At the DFT-PBEsol level, CeIrSi<sub>3</sub> (I4mm, No. 107) shows a volume of 17 Å3/atom.
At the DFT (LDA) level, γ-TeO2 (P212121) (remark: doubtful: it relaxed to a cell whose proportions differ from the given one's by over 8%) shows a volume of 14 Å3/atom. In experiments on TeO2 (P212121), the volume is 15.23 Å³/atom (diffraction).
According to DFT-PBEsol, ordered CuZn<sub>0.5</sub>Cd<sub>0.5</sub>VO<sub>4</sub> (C2/m, No. 12) (biaxial ε<sub>∥</sub> = +4.5%, (001) plane) has a volume of 12 Å3/atom.
At the DFT-r2SCAN level, Hf<sub>2</sub>TiPt<sub>9</sub> (P-3m1, No. 164) (biaxial ε<sub>∥</sub> = -2.25%, (0001) plane) shows a volume of 15 Å3/atom.